First-principles data

PBE gives Ni2Ge (space group P6_3/mmc) a formation enthalpy of -0.3 eV atom⁻¹. In the lab, Ni2Ge (Pnma) shows a formation enthalpy of -110.1 kJ/mol.
revPBE+D3(BJ) gives Mg5Cd2O7 (space group I4/mmm) a formation enthalpy of -2.1 eV atom⁻¹.
PBEsol gives GeTiO4 (space group P-42_1m) a formation enthalpy of -2.4 eV atom⁻¹.
PBEsol predicts that BaHgO2 (space group R-3m) has a formation enthalpy of -1.7 eV atom⁻¹.
PBEsol predicts that ordered In2Te2.5S0.5 (space group Cm) has a formation enthalpy of -0.3 eV atom⁻¹.
optB86b-vdW gives LiMgPdAu (space group F-43m) a formation enthalpy of -0.5 eV atom⁻¹.
SCAN predicts that LaRu3SiSb (space group P-6m2) (remark: doubtful: it includes the strain energy of another functional's geometry) has a formation enthalpy of -0.5 eV atom⁻¹.
LDA gives TiNiGe2Si2 (space group C2) (remark: doubtful: it includes the strain energy of another functional's geometry) a formation enthalpy of -0.2 eV atom⁻¹.
PBEsol predicts that LaCuTa2O7 (space group I-4m2) has a formation enthalpy of -2.7 eV atom⁻¹.
LDA gives NiWO4 (space group P2/c) (in the ferromagnetic phase) (remark: doubtful: it includes the strain energy of another functional's geometry) a formation enthalpy of -2.0 eV atom⁻¹. Experiment gives NiWO4 (P2/c) a formation enthalpy of -1130 kJ/mol (298 K, Kubaschewski's thermochemical tables).
PW91 gives W2PtGe5 (space group P4/mmm) (remark: doubtful: it includes the strain energy of another functional's geometry) a formation enthalpy of 0.5 eV atom⁻¹.
SevenNet-l3i5 (machine-learned potential) gives ordered In0.5Ga0.5Sb (space group P3m1) a formation enthalpy of -0.1 eV atom⁻¹.
vdW-DF-cx gives PbTiO2Se (space group P4/mmm) a formation enthalpy of -1.8 eV atom⁻¹.
PET-MAD-S 1.6 (machine-learned potential) gives ordered GaP0.5As0.5 (space group P3m1) (ordered, space group P3m1, 33% unlike pairs) a formation enthalpy of -0.5 eV atom⁻¹.
PBEsol gives ZrTi3Si4 (space group P21/m) a formation enthalpy of -0.9 eV atom⁻¹.
PBEsol gives Sr2ZrTiO6 (space group I4/m) a formation enthalpy of -3.3 eV atom⁻¹.
PBE+D3(BJ) gives AlB5As6 (space group P-6m2) a formation enthalpy of 0.7 eV atom⁻¹.
PBE predicts that KMgAs (space group P6_3mc) (remark: doubtful: it includes the strain energy of another functional's geometry) has a formation enthalpy of -0.5 eV atom⁻¹.
rVV10 predicts that ordered MoS1.5Se0.5 (space group P3m1) has a formation enthalpy of -0.9 eV atom⁻¹.
PBE+U gives AgFe3F10 (space group Cc) a formation enthalpy of -2.3 eV atom⁻¹.
optB88-vdW predicts that PbZnSe2 (space group P-6m2) has a formation enthalpy of -0.4 eV atom⁻¹.
PET-OMAD-S (machine-learned potential) gives TaNb4CN4 (space group P-6m2) a formation enthalpy of -1.2 eV atom⁻¹.
vdW-DF gives AgBiNH (space group R3m) a formation enthalpy of 0.6 eV atom⁻¹.
SevenNet-0 (machine-learned potential) gives Sc2InN3 (space group C2/c) a formation enthalpy of -1.2 eV atom⁻¹.
MACE-MPA-0 (machine-learned potential) predicts that NbMoAl6 (space group Cmmm) has a formation enthalpy of -0.4 eV atom⁻¹.
AM05 predicts that FePtMn2 (space group F-43m) (remark: doubtful: it includes the strain energy of another functional's geometry) has a formation enthalpy of 0.1 eV atom⁻¹.
MACE-MPA-0 (machine-learned potential) predicts that SrNi2Sb2 (space group P-4m2) has a formation enthalpy of -0.1 eV atom⁻¹.
RPBE gives SnZrTi2O8 (space group Pmm2) (remark: doubtful: it includes the strain energy of another functional's geometry) a formation enthalpy of -2.6 eV atom⁻¹.
r²SCAN+D3(BJ) predicts that LaLiTi2O6 (space group P4/mmm) has a formation enthalpy of -3.3 eV atom⁻¹.
TPSS predicts that Sr2GaVO6 (space group Fm-3m) (remark: doubtful: it includes the strain energy of another functional's geometry) has a formation enthalpy of -2.6 eV atom⁻¹.
MACE-MPA-0+D3(BJ) (machine-learned potential) predicts that In7AlN8 (space group Cm) has a formation enthalpy of -0.2 eV atom⁻¹.
PBE+rVV10L predicts that Ru3Ge (space group Pm-3m) (remark: doubtful: it includes the strain energy of another functional's geometry) has a formation enthalpy of 0.2 eV atom⁻¹.